First-principles data

crystal; symmetry; case; observed; theory; remark; highest phonon wavenumber at q = 0 (without LO–TO splitting) [cm⁻¹]
ordered InSb0.75P0.25; P-43m; -; -; DFT-PBE; without LO-TO splitting; 258
FeSi-type OsSi; P213; -; -; PET-OMat-S (machine-learned potential); without LO-TO splitting; 468
Ta3NbS10; P4mm; -; -; MACE-MPA-0 (machine-learned potential); without LO-TO splitting; 490
HgZnNCl; P3m1; lattice fixed to that of CdZnNCl; -; PBE+D3(BJ); without LO-TO splitting; 564
S; P3121; -; S (Fddd): highest zone-centre phonon 476.8 cm⁻¹ (vibrational spectroscopy below 20 K); PBE+D4; without LO-TO splitting; 458
GeS; -; freestanding sheet; -; DFT-PBEsol; without LO-TO splitting; 331
ZrMo3Si8; C222; -; -; SevenNet-l3i5 (machine-learned potential); without LO-TO splitting; 418
Pd2Co7Sn3; P3m1; -; -; PET-OMat-S (machine-learned potential); without LO-TO splitting; 251
hexagonal GeSb4Te7; P-3m1; -; -; rVV10; without LO-TO splitting; 158
ordered Ga0.25Al0.75N; P-43m; at a pressure of 12 GPa; -; CHGNet 0.3.0 (machine-learned potential); without LO-TO splitting; 680
ordered AlP0.5As0.25Sb0.25; P-42m; -; -; GFN1-xTB (tight binding); without LO-TO splitting; 392
ordered Hf0.5Ti0.5O2; I41/amd; -; -; DFT-PBE; without LO-TO splitting; 891
SnP; I4mm; -3% biaxial strain in the (001) plane, other dimensions held; -; DFT-PBE; without LO-TO splitting; 244
MgZn2O3; P3m1; -; -; DFT-PBE; without LO-TO splitting; 565
CuAu-I Ga0.5Al0.5As; -; biaxially strained by -1% in the (001) plane; -; GFN1-xTB (tight binding); without LO-TO splitting; 335
Mg5Hg; P2/m; -; -; DFT-PBE; without LO-TO splitting; 283